anatase HfO2 (I41/amd) / HSE06@PBE / theoretical minimum direct band gap: 6.483 eV [lab value: HfO2 (monoclinic, P21/c): smallest direct gap 5.61 eV (powder, 300 K, diffuse reflectance)]
AgCs3O (P63/mmc), (10-10) biaxial strain, ε = -2% / mBJ / theoretical minimum direct band gap: 2.045 eV
BaB2ZrO6 (R-3), ε_biax = -3% in the (0001) plane, all other strains zero / HSE06@PBE / theoretical minimum direct band gap: 6.992 eV
Ga2CS (R3m), uniaxially strained by +2% along [0001] / GW (G0W0@PBE) / theoretical minimum direct band gap: 1.904 eV
LN-type zinc metastannate / r2SCANh / theoretical minimum direct band gap: 2.554 eV [lab value: band gap 3.4 eV]
RuLiN (P63mc), (0001) biaxial strain, ε = +2.4% / PBE0 / theoretical minimum direct band gap: 1.996 eV
tetragonal perovskite lead titanate, (001) biaxial strain, ε = -1% / GW (G0W0@LDA) / theoretical minimum direct band gap: 4.304 eV
WMoS4 (P-6m2) / LDA / theoretical minimum direct band gap: 1.642 eV [lab value: WMoS4 (alloy, P63/mmc): smallest direct gap 1.85 eV (photoluminescence)]
InS (P63/mmc) / PBE+D3(BJ) / theoretical minimum direct band gap: 0.808 eV [lab value: InS (β, orthorhombic): smallest direct gap 2.58 eV]
paraelectric lithium niobate, under 16 GPa / PBE+D2 / theoretical minimum direct band gap: 2.859 eV [lab value: LiNbO3 (R3c) at ambient pressure: smallest direct gap 3.8 eV (single crystal, optical absorption)]
Bi2Te2S, sheet, biaxial strain ε_∥ = +4% / PBE+D4 / theoretical minimum direct band gap: 0.993 eV
Rb3Cl2Br (P-6m2) / r2SCAN / theoretical minimum direct band gap: 4.701 eV
MoW2S4Se2, sheet, biaxial strain ε_∥ = +2% / HSE06@PBE / theoretical minimum direct band gap: 2.095 eV
IGZO (R3m) / PBE / theoretical minimum direct band gap: 1.082 eV [lab value: InGaZnO4 (R-3m): band gap 3.5 eV (single crystal)]
KRb2AsF6 (Fm-3m), [001], [110] shear strain component = +0.75% / r2SCAN / theoretical minimum direct band gap: 4.986 eV
YRbOTe (Pmm2) / PBE (remark: doubtful: the gap is so narrow that the bands may be crossed or inverted) / theoretical minimum direct band gap: 0.029 eV
Cd2ZnS2Se (Imm2), -2.4% uniaxial strain along [010] / PBEsol / theoretical minimum direct band gap: 1.006 eV
SnGeSeTe (R3m), (0001) biaxial strain, ε = -1.5% / B3LYP (remark: doubtful: the step to a band edge, which was taken from another method's bands, may not hold here) / theoretical minimum direct band gap: 0.901 eV
TiZrBa2O6 (P4/mmm) / PBE / theoretical minimum direct band gap: 2.376 eV
3R-RhCuO2 / HSE06 / theoretical minimum direct band gap: 2.997 eV
anti-Ruddlesden-Popper Ca4Sb2O / HSE06@PBE / theoretical minimum direct band gap: 2.008 eV
LiScF4 (R-3m) / PBE / theoretical minimum direct band gap: 5.961 eV
2H-gallium arsenide / HSE06 / theoretical minimum direct band gap: 1.025 eV [lab value: GaAs (sphalerite, F-43m): band gap 1.42 eV (298 K)]
SnCl4 (P2/c), +2.4% biaxial strain in the (001) plane / HSE06@PBE / theoretical minimum direct band gap: 3.786 eV
cubic boron antimonide / PBEsol / theoretical minimum direct band gap: 2.730 eV
Al2GaScO6 (Cm), using the GdGaAl2O6 cell parameters / PBEsol / theoretical minimum direct band gap: 3.133 eV
LaInTe3 (P3m1) / r2SCAN+D3(BJ) / theoretical minimum direct band gap: 0.678 eV
W2SSeTe2 (P3m1) / vdW-DF / theoretical minimum direct band gap: 1.089 eV
SnSi4C5 (R3m) / PBE / theoretical minimum direct band gap: 2.621 eV
Sn3HfO8 (I-42m) / r2SCAN / theoretical minimum direct band gap: 2.613 eV
GaCuSSe (Cc), (100) biaxial strain, ε = -1.2% / RPBE / theoretical minimum direct band gap: 0.463 eV [lab value: unstrained GaCuSSe (I-42d): band gap 2.08 eV (experimental value quoted from Samanta)]
AlBN2 (Pmma) / rVV10 / theoretical minimum direct band gap: 2.556 eV